According to GGA-PBEsol, Fe4Ga3Zn [#166] (ε_[1-100] = -2.4%, uniaxial) has a c-axis lattice parameter of 19.88 Å, a crystallographic density Dx of 8.931 g/cc, a mean nearest-neighbor separation of 2.441 Å, a minimum first-shell coordination distance d_min of Ga of 2.438 Å, a longest center-to-vertex distance in the Ga coordination polyhedron of 2.497 Å and a mean strain normal to the load axis of 0.832 %. According to r²SCAN, CV2 [P-3m1] (+2.4% uniaxial strain along [0001]) has a density of states within about 0.2 eV of the Fermi energy of 0.390 states/eV per atom, a mean Fermi velocity ⟨vF⟩ of 2.358 10⁵ m/s, an E(ε) − E(0) of 8.230 meV atom⁻¹ and a uniaxial stress σ (positive in tension) of 10.01 GPa. According to vdW-DF2, MoSi3C4 [Fmm2] (Aem2 order) has a magnetization M of 0.24 μB/atom. At the MACE-MPA-0 (machine-learned potential) level, AgAlS2 [#33] shows an atomic volume of 21.9 Å³/atom. As measured, AgAlS2 (P3m1) has a volume of 18.14 Å³/atom (diffraction). According to HSE, HgMg2SSe3Zn [#6] (1 GPa) has an atomic volume of 24.9 Å³/atom. At the PBEsol0 level, BaNiTe2O8 [R-3] (spins 120° spiral) shows a calculated band gap Eg of 3.12 eV. At the LDA+U level, B2Ba2MnO6 [#12] (ferromagnetic) shows a magnetization M of 0.45 μB/atom. According to PET-OMat-S (machine-learned potential), CuMoNi2 [#123] has a VRH shear modulus G of 79.48 GPa, a Hill-averaged Young's modulus of 208.9 GPa, a C11 of 317.1 GPa, a C12 of 100.9 GPa, a C13 of 156.5 GPa and a C33 of 231.1 GPa. According to DFT-LDA, Fe2MnNi4Pd [#123] has a C13 of 163.2 GPa, a C33 of 323.7 GPa, a C44 of 141.8 GPa, a maximum local spin moment of 2.885 Bohr magnetons, an E_MCA (positive: easy axis, negative: easy plane) of 0.008 meV atom⁻¹ and a MAE density (easy axis if positive) of 0.124 MJ/m³. According to DFT-LDA, Cr2Pd9Ti [#123] has a density of states within about 0.4 eV of the Fermi energy of 1.020 states/eV per atom, a spin polarization around the Fermi energy of 44.81 % and a maximum local spin moment of 2.903 Bohr magnetons. At the HSE06+D3(BJ) level, C12H16CdN2S8 [#12] shows an electron band mass of 1.53 m_0. At the HISS level, MnCo2Ge [Fm-3m] (+2% biaxial strain in the (111) plane, other dimensions held) shows a magnetization M of 2.02 μB/atom. Experiment gives unstrained MnCo2Ge (Fm-3m) a saturation moment per atom of 1.27 μB (low temperature compared to Tc, SQUID magnetometry). According to GW (G0W0 from r2SCAN), Pb6CdSe7 [I4/mmm] has a calculated min. direct gap of 0.935 eV. According to CHGNet 0.3.0 (machine-learned potential), hexagonal close-packed Pt has an atomic volume of 15.7 Å³/atom. Experimentally, Pt (Fm-3m) has a volume of 15.08 Å³/atom (diffraction). At the GGA-PBEsol level, Fe2Ni2Pt3 [#8] ((010)-plane biaxial strain: -3%, cell clamped out of plane) shows a magnetization M of 1.09 μB/atom. At the PET-MAD-S 1.6+D3(BJ) (machine-learned potential) level, CdHg2MgTe4 [#121] (remark: without LO-TO splitting) shows a highest optical phonon frequency at Γ of 249 1/cm. At the AM05 level, LuMg3N3O3Ti2 [#12] shows a density of states within about 0.4 eV of the Fermi energy of 0.289 states/eV per atom. At the revTPSS level, BaSrCo2O6 [P4/mmm] (started as P4/mmm) (remark: doubtful: it includes the strain energy of another functional's geometry) shows a formation energy from the elements of -1.70 eV atom⁻¹. At the PET-OMat-S+D3(BJ) (machine-learned potential) level, Al3Ga5S3Se5 [#156] shows an atomic volume of 23.3 Å³/atom. According to rev-vdW-DF2, Sb2SnTe4 [#166] (ε_[1-100] = +1.5%, uniaxial) (remark: doubtful: the gap is so narrow that the bands may be crossed or inverted) has a calculated min. direct gap of 0.029 eV. At the HSE12 level, LaMnNSi [#129] (spin polarisation off) shows a calculated band gap Eg of 0.00 eV. At the GGA-PBEsol level, FH4Na5 [#166] (+1% equibiaxial strain in (0001)) shows an electron band mass of 0.50 m_0. At the r2SCAN+rVV10 level, F3NiO [#12] (ε_[010] = -2.4%, uniaxial) shows a lattice parameter along the a axis of 11.92 Å, a unit cell dimension b of 2.928 Å, a c-axis lattice parameter of 7.138 Å, a crystallographic density Dx of 3.640 g/cc, a mean nearest-neighbor separation of 1.723 Å and a minimum first-shell coordination distance d_min of F of 1.765 Å. According to r²SCAN, O6SrTeW [#143] (at the lattice parameters of BaTeWO6) has an electron band mass of 1.93 m_0.